First-principles data

Task: estimate the rVV10 result for tetragonal cobalt difluoride (CoF2) (P4_2/mnm).
Answer: cell length a 4.705 angstrom and unit-cell parameter c 3.232 angstrom
As measured, it has a = 4.695, c = 3.177 Å (rutile).

Q: What does r2SCAN0 give for NaCl-type thulium monoarsenide?
A: The mean atomic volume is 23.3 A^3/atom.
As measured, it has a volume of 23.28 Å³/atom (diffraction).

Task: estimate the r2SCANh result for cubic Laves phase Mo2Hf.
Answer: formation energy from the elements -0.17 eV/atom
In experiments on it, the formation enthalpy is -19.2 kJ/mol (powder, high-temperature direct synthesis calorimetry).

Task: estimate the BEEF-vdW result for cubic rubidium cobalt trifluoride (RbCoF3) (Pm-3m) (remark: the highest polar mode's).
Answer: ωTO(Γ) 301 cm-1